Calculated properties

| Compound | Symmetry | System | Theory | Remark | Result | experiment |
|---|---|---|---|---|---|---|
| InLuAsCl | - | neutral Cl vacancy in a sheet, 36-atom cell, from the pure elements | MACE-MPA-0 (machine-learned potential) | - | formation energy 3.9 eV | - |
| Zr2Ti2Si3Ge | P1 | neutral O interstitial, 32-atom cell | DFT (LDA) | - | density of states within about 0.4 eV of the Fermi level 0.425 states/eV per atom | - |
| NbMoSn2S5Se3 | Cm | - | r²SCAN+rVV10 | - | volume 23 Å³ per atom | - |
| Nb4Ta4SiCN4 | C222 | - | MACE-MPA-0 (machine-learned potential) | - | volume 13 Å³ per atom | - |
| CoTi | Pm-3m | (110) surface, 12.5 Å film | DFT (LDA) | doubtful | surface energy 2.1 J/m² | - |
| titanium orthosilicate | F-43m | Bi incorporated on the Si sublattice, 1 in 4 | DFT-PBEsol | - | calculated widest gap near the Fermi level 2.961 eV; calculated gap between filled and empty levels 0.391 eV | - |
| (100) ordered Ga0.5Al0.5N surface | Pmn2_1 | 4.7 Å film | HSE06@PBE | - | electron affinity 3.4 eV | - |
| CdCl2 | R-3m | sheet, 4 layers | DFT-r2SCAN | - | electron affinity 4.1 eV | - |
| Co2Sb | P4/nmm | - | DFT (LDA) | doubtful: it includes the strain energy of another functional's geometry | formation energy 0.1 eV per atom | - |
| CaSbAsO6 | P312 | neutral interstitial Ca, 27-atom cell | DFT-PBEsol | doubtful: the result may have an error that comes from the set-up or the analysis | largest shift of a host atom 2.813 Å | - |
| (001) rutile hafnium dioxide surface | - | 11.2 Å film | HSE06@PBE | - | calculated smallest direct gap 5.114 eV | bulk HfO2 (phase not stated): smallest direct gap 5.9 eV |
| (001) Ag3Au surface | C2/m | 14.7 Å film | DFT (LDA) | - | work function 5.0 eV | - |
| cubic BaSnO3 | Pm-3m | Cl substituting for O, 1 in 24 | LAK | doubtful: it includes the strain energy of another functional's geometry | substitution energy 4.1 eV | - |
| ordered Ta1.5Nb0.5O5 | Amm2 | neutral interstitial Nb, 28-atom cell, from the pure elements | WC | doubtful: it includes the strain energy of another functional's geometry | formation energy 2.6 eV | - |
| Al3Pt2 | - | (10-10) surface slab, about 11 Å thick, with Si for the outermost Al | DFT-PBE | - | work function 4.8 eV | - |
| wurtzite MgTe | P63mc | - | DFT-PBE | - | calculated band gap 2.5 eV | band gap 3.49 eV (β, wurtzite, direct) |
| GaIn2Sb3 | P3m1 | Hg incorporated on the In sublattice (site 2 of 2), 1 in 8 | DFT-PBEsol | - | substitution energy 0.5 eV | - |
| (110) Heusler Ni2MnSb surface | - | 4.2 Å film | r²SCAN+rVV10 | doubtful: it includes the strain energy of another functional's geometry | surface energy 1.2 J/m² | - |
| (110) Al2CuRh surface | P4/mmm | 6.3 Å film | DFT-PBE | - | density of states within about 0.2 eV of the Fermi level 0.442 states/eV per atom | - |
| Bi2MnSe4 | P-1 | neutral Se vacancy (site 3 of 4), 28-atom cell | DFT-PBEsol | not the ground state | mean outward shift of the defect site's first shell of neighbours -0.071 Å; largest shift of a host atom 0.453 Å | - |
| CdI2-type titanium(IV) telluride | - | Sb incorporated on the Te sublattice, 1 in 18 | PBE+D3(BJ) | - | substitution energy 1.0 eV | - |
| BiP2V3C6 | - | atomically thin sheet | HSEsol | doubtful: it includes the strain energy of another functional's geometry | energy of mixing from BiVC2 and PVC2 as such sheets -93.99 meV/atom | - |
| (001) aluminium nitride surface | Fm-3m | 8.1 Å film | HSE06@PBE | - | calculated smallest direct gap 4.431 eV | AlN (F-43m): smallest direct gap 5.93 eV (film, spectroscopic ellipsometry) |
| Pb4CdSTe4 | R3m | (11-20) surface, 6.6 Å film | DFT-HSE06 | - | ionization potential 4.9 eV | - |
| Bi3TeSe2 | P3m1 | - | r²SCAN+D3(BJ) | - | calculated gap between filled and empty levels 0.000 eV | - |
| In2CS | P3m1 | (11-20) surface, 5.7 Å film | DFT-PBEsol | - | calculated band gap 0.2 eV | - |
| ordered GaTe0.5Se0.5 | P6_3mc | atomically thin sheet, 1 layer | r²SCAN+D3(BJ) | doubtful: it includes the strain energy of another functional's geometry | formation energy -0.5 eV per atom | - |
| Sb2NbAsO10 | Amm2 | - | DFT-PBEsol | doubtful: it includes the strain energy of another functional's geometry | formation energy -1.5 eV per atom | - |
| In3P2As | Imm2 | - | DFT-PBEsol | - | bulk modulus 63 GPa | - |
| ZrHf2S5Se | P3m1 | Cl incorporated on the Se sublattice, 1 in 4 | r²SCAN+D3(BJ) | - | substitution energy -0.5 eV | - |
| dibismuth tritelluride | R-3m | atomically thin sheet, 3 layers | PET-OMAD-S+D3(BJ) (machine-learned potential) | - | cleavage energy 0.7 J/m² | - |
| Sc2TaNbO8 | Immm | (001) surface, 6.8 Å film | DFT-r2SCAN | - | electron affinity 3.9 eV | - |